When Sc3Cu [Cmcm] is calculated with AM05, the N(E) within ~0.2 eV of E_F is 1.568 states/eV per atom. When Mo₄NbNi [Cmmm] (on the lattice of NbWMo4) is calculated with DFT-PBEsol, the N(E) within ~0.2 eV of E_F is 1.246 states/eV per atom, the G_Hill is 62.06 GPa, the polycrystalline Young's modulus (Hill) is 168.1 GPa, the ν (Hill average) is 0.355, the aggregate compressional wave velocity V_P is 5.401 km/s and the aggregate shear-wave velocity V_S is 2.564 km/s. We ran DFT-PBEsol on Nd2CuO4 [I4/mmm] and found that its N(E) within ~0.2 eV of E_F is 1.672 states/eV per atom, its spin polarization near the Fermi level is 95.40 % and its largest local magnetic moment (spin contribution) is 2.716 μB. Experimentally, Nd2CuO4 (I4/mmm) has an ordered moment of 1.3 μB (for Nd, roughly, at 0.4 K, by neutron scattering, on a single crystal). When SrAu2GaAl [I-4m2] (on the lattice of SrPt2GaAl) is calculated with OFR2, the N(E) within ~0.2 eV of E_F is 0.468 states/eV per atom. We ran TASK on AlB₂Mn₂ MAB phase (+1.2% biaxial strain in the (001) plane) and found that its N(E) within ~0.2 eV of E_F is 0.495 states/eV per atom, its spin polarization near the Fermi level is -52.34 % and its largest local magnetic moment (spin contribution) is 2.650 μB. Experimentally, unstrained AlB2Mn2 (Cmmm) has an ordered moment of 0.71 μB (for Mn, 1.6 K, neutron powder diffraction). We ran DFT-PBEsol on CrZr₅ [Cmmm] (remark: doubtful: it relaxed to a cell whose proportions differ from the given one's by over 8%) and found that its N(E) within ~0.2 eV of E_F is 1.321 states/eV per atom, its spin polarization near the Fermi level is -13.52 % and its largest local magnetic moment (spin contribution) is 0.395 μB. We ran DFT-PBEsol on CoMoZr₄ [I422] (on the lattice of Zr4FeCo) and found that its N(E) within ~0.2 eV of E_F is 1.154 states/eV per atom. We ran DFT-PBEsol on CGe₃Pb₂ [Cm] (on the lattice of Sn2Ge3C) and found that its N(E) within ~0.2 eV of E_F is 0.114 states/eV per atom. When CHf₃In [Cmcm] is calculated with r²SCAN+SOC, the N(E) within ~0.2 eV of E_F is 0.497 states/eV per atom. When Bi₂CsFe₂ [I4/mmm] is calculated with r²SCAN+SOC, the N(E) within ~0.2 eV of E_F is 0.445 states/eV per atom, the largest local magnetic moment (spin contribution) is 2.714 μB and the magnitude of the largest atomic orbital magnetic moment is 0.087 μB. We ran r²SCAN+D3(BJ) on La₄PPdS₂ [P2/m] and found that its N(E) within ~0.2 eV of E_F is 0.580 states/eV per atom. When Au₄MnTiZn₂ [P4/mmm] is calculated with mBEEF, the N(E) within ~0.2 eV of E_F is 0.497 states/eV per atom, the spin polarization near the Fermi level is -1.30 % and the largest local magnetic moment (spin contribution) is 4.228 μB. When AsPd₅Pt [P4/mmm] is calculated with TM, the N(E) within ~0.2 eV of E_F is 0.644 states/eV per atom. We ran DFT (r2SCAN) on Al₂Co₃Cu₂Pt [Pmmm] (on the lattice of Ir2Co3PtAl2) and found that its N(E) within ~0.2 eV of E_F is 0.600 states/eV per atom, its spin polarization near the Fermi level is -44.12 % and its largest local magnetic moment (spin contribution) is 1.775 μB. When Co₄Fe₂MnPt₂ [P3m1] (-2% biaxial strain in the (0001) plane) is calculated with HISS (remark: doubtful: the cells may be in different spin or electronic states, so their differences needn't come from the stated change), the N(E) within ~0.2 eV of E_F is 0.290 states/eV per atom, the spin polarization near the Fermi level is -23.29 % and the largest local magnetic moment (spin contribution) is 3.770 μB. We ran r²SCAN+D4 on Al2NAs [R-3m] and found that its N(E) within ~0.2 eV of E_F is 0.300 states/eV per atom.